ScIn2Al3N6 (P3m1), neutral O interstitial, 36-atom cell / GGA-PBEsol / greatest distance moved by any host atom: 0.569 Å
TiSnS$_2$Se$_2$ (P3m1), neutral point defect Sn$_{\mathrm{i}}$, periodic cell with 24 atoms / r2SCAN+D3(BJ) / greatest distance moved by any host atom: 0.397 Å
ordered PtGe$_{0.5}$Si$_{0.5}$ (Pmn2$_1$), (1 0 0) surface, film 3.7 angstroms in thickness / PET-OMat-S (machine-learned potential) / E$_{surf}$: 0.83 J m⁻²
Cd$_2$AsCl (P3m1), (11$\bar{2}$0) surface, film 6.6 angstroms in thickness / revPBE+D3(BJ) / ionisation energy: 5.12 eV
alpha′-Ag3In (Pm-3m), (111) surface, 14.7 Å film / GGA-PBE / average nearest-neighbor distance ⟨d$_{NN}$⟩: 2.971 Å / slab thickness between the outermost nuclei: 12.80 Å / minimum interatomic distance: 2.950 Å
L10 MnGa (P4/mmm), neutral Mn vacancy, 32-atom cell, Ga-rich / GGA-PBEsol / E$_f$: 0.54 eV
KCu3S2 (C2/m), neutral Cu vacancy (10-fold site), 36-atom cell, from the pure elements / TPSS (remark: doubtful: it includes the strain energy of another functional's geometry) / E$_f$: 0.14 eV
MoVS4 (P-3m1), neutral S vacancy (site 4 of 4), 48-atom cell / r2SCAN+D3(BJ)-ATM / density of states within about 0.4 eV of the Fermi energy: 0.175 states/eV per atom / near-E$_F$ spin polarization: -32.45 % / total magnetic moment per cell: 7.407 Bohr magnetons / largest single-site spin moment (m$_{max}$): 0.845 Bohr magnetons
titanium tin sulfide TiSnS$_4$, 2D sheet / GGA-PBEsol (remark: doubtful) / work function: 6.40 eV
CdZnNCl (R3m), (11$\bar{2}$0) surface, film 3.5 angstroms in thickness / MACE-MPA-0 (machine-learned potential) / E$_{surf}$: 0.35 J m⁻²
ε-InSe / r2SCAN+rVV10 (remark: doubtful: it includes the strain energy of another functional's geometry) / formation energy per atom: -0.65 eV/atom; vs experiment: InSe (phase not stated): formation enthalpy = -28 kcal/mol, or -0.607 eV/atom (298 K)
B$_3$P$_2$As (I$\bar{4}$m2) / GLLB-SC / computed band gap E$_g$: 1.59 eV
lead tin sulfide PbSnS$_2$ (Amm2), (0 1 0) surface, film 4.1 angstroms in thickness / GGA-PBEsol / ionisation energy: 4.94 eV
hafnium tin sulfide Hf$_2$SnS$_6$ (C2/m), 2D sheet, 2 layers thick / rev-vdW-DF2 / electron affinity (EA): 5.77 eV
rhombohedral Bi (R-3m), (11-20) surface, 13.7 Å film / PET-OMat-S (machine-learned potential) / E$_{surf}$: 0.38 J m⁻²; vs experiment: Bi (phase not stated): mean surface energy = 0.55 J/m² (523 K, approximate value)
B$_4$N$_2$AsP (R3m), (11$\bar{2}$0) surface, film 4.5 angstroms in thickness / SevenNet-0 (machine-learned potential) / E$_{surf}$: 0.11 J m⁻²
MnP-type PdGe, (1 0 0) surface, film 11.7 angstroms in thickness / GGA-PBE / work function: 4.61 eV
cesium rubidium gold selenide CsRbAu$_2$Se$_2$, film, in (010) orientation,, with a thickness of about 11 Å, orientation given in the ordered crystal's own axes / GGA-PBE / cell parameter a: 7.278 Å / unit cell dimension b: 8.678 Å / average nearest-neighbor distance ⟨d$_{NN}$⟩: 2.816 Å / thickness d from the bottommost to the topmost atom: 7.361 Å
gray antimony (Sb) / DFT-LDA / V/N: 29.4 A^3/atom; vs experiment: volume = 29.96 Å³/atom (4 K, diffraction)
wolframite-type InNbO$_4$, (0 0 1) surface, film 7.8 angstroms in thickness / GGA-PBE / electron affinity (EA): 4.10 eV
BN (F$\bar{4}$3m), (1 1 0) surface, film 10.3 angstroms in thickness / GGA-PBEsol / electron affinity (EA): 4.27 eV; vs experiment: BN (cubic, F-43m): electron affinity = -0.3 eV
GaAl$_2$PAs$_2$ (Imm2), neutral point defect V$_{\mathrm{As}}$, 30-site supercell, all Δμ = 0 relative to the elemental phases / PBE+D3 (remark: doubtful: it includes the strain energy of another functional's geometry) / E$_f$: 3.96 eV
Sn$_2$CGe (R3m), (11$\bar{2}$0) surface, film 3.9 angstroms in thickness / GGA-PBEsol / E$_{surf}$: 0.56 J m⁻²
hexagonal La$_2$O$_3$ (P$\bar{3}$m1), (0001) surface, film 12.1 angstroms in thickness / GGA-PBEsol / average nearest-neighbor distance ⟨d$_{NN}$⟩: 2.411 Å / slab thickness between the outermost nuclei: 10.20 Å / minimum interatomic distance: 2.333 Å